DFT results

* CdZnTe2 (space group Pmm2), +2% biaxial strain in the (001) plane: bond-order (force field) frequency of the lowest Γ-point optical mode (negative values denote imaginary frequencies) 36.26 cm^-1
* K2Pd3Te4 (space group Fmmm): PET-OMAD-S (machine-learned potential) volume 28.7 Å3/atom
* ScAgZnAl (space group F-43m): DFT-PBEsol electronic density of states near the Fermi level (within about 0.2 eV) 0.305 states/eV per atom, mean Fermi speed 7.863 10⁵ m/s, Voigt–Reuss–Hill shear modulus 37.66 GPa, E_VRH 100.5 GPa, elastic stiffness constant C11 124.1 GPa, elastic stiffness constant C12 88.84 GPa
* Mo2PtAu (space group Cmmm): DFT-HSE06 computed Eg 0.00 eV
* TlAlPAs (space group Cc): MACE-MPA-0 (machine-learned potential) E_f -0.19 eV per atom
* SiSn (space group Pmma), at 2 GPa: DFT-HSE06 computed Eg (direct) 0.286 eV
* TiPtAl2 (space group P4/mmm): TM E_f -0.69 eV per atom
* alpha-Ga2O3, -1.2% biaxial strain in the (10-10) plane: DFT-r2SCAN frequency of the lowest Γ-point optical mode (negative values denote imaginary frequencies) 162.2 cm^-1, average ε∞ 3.974, n_avg (long-wavelength limit, mean over directions) 1.994; vs expt.: Ga2O3 (R-3c): refractive index = 2.01 (film, 269 nm, at 633 nm, spectroscopic ellipsometry); unstrained Ga2O3 (α, corundum, R-3c): electronic permittivity = 3.69
* Ag2SeO4 (space group Fddd), on the lattice of Ag2SO4: DFT (LDA) computed Eg 0.20 eV
* Ga2AlAsS3 (space group Cm): PBE0-1/3 volume 22.5 Å3/atom
* Fe2Al3Ga (space group C2), +1% biaxial strain in the (001) plane: DFT-PBEsol energy difference ΔE with respect to the unstrained lattice 2.436 meV atom⁻¹, average in-plane stress (σxx + σyy)/2 (tensile > 0) 3.036 GPa
* Hf2ZrTiO8 (space group Cmm2), +1.2% biaxial strain in the (001) plane: DFT-PBEsol total (electronic + ionic) dielectric constant 81.7